Benchmark for K2SbO2(PO4) (Pnma)

### Density
| source | value | notes |
|---|---|---|
| r²SCAN+rVV10 | 3.62 g/cm³ | calculated |
| r2SCAN | 3.54 g/cm³ | calculated |
| measured | 3.53 g/cm³ | orthorhombic, X-ray density from cell |

### Volume
| source | value | notes |
|---|---|---|
| r2SCAN | 15.35 Å³/atom | calculated |
| r²SCAN+rVV10 | 14.99 Å³/atom | calculated |
| measured | 15.32 Å³/atom | diffraction |